Simulation summary

According to HSE06+D3(BJ), monoclinic Pd₄Te₃SeI₈ (Cm) has a calculated VBM–CBM gap of 0.27 eV. According to hybrid DFT (HSE06), a sheet of PdN2O6 (P21/c) (2 layers) has a calculated VBM–CBM gap of 3.58 eV. At the WC level, the (110) facet of chalcopyrite zinc germanium nitride (8.0 Å thick film) shows a calculated VBM–CBM gap of 1.32 eV. In the lab, bulk ZnGeN2 (Pna21) shows a band gap of 3.42 eV (powder). According to DFT (r2SCAN), the (101̄1) facet of hexagonal strontia (SrO) (P6₃/mmc) (6.0 Å thick film) has a calculated VBM–CBM gap of 2.05 eV. Experimentally, bulk SrO (Fm-3m) has a band gap of 5.8 eV. At the optB86b-vdW level, tetragonal La₂Ta₄Si₃GeC₂ (I4mm) shows a calculated VBM–CBM gap of 0.00 eV. At the hybrid DFT (HSE06) level, a (112̄0) slab of Mg₂YAs₂ (thickness t ≈ 11 Å (ordered-cell indices), Cd substitution at the outermost Mg sites) shows a calculated VBM–CBM gap of 0.00 eV. According to hybrid DFT (HSE06), a (100) slab of NbMo₂Al₈ (~14 Å thick, indexed on the ordered crystal's axes) has a calculated VBM–CBM gap of 0.00 eV. At the DFT (r2SCAN) level, the (101̄0) facet of rhombohedral InNiF₆ (R3̄) (4.4 Å thick film) (remark: doubtful: the cells may be in different spin or electronic states, so their differences needn't come from the stated change) shows a calculated VBM–CBM gap of 1.31 eV.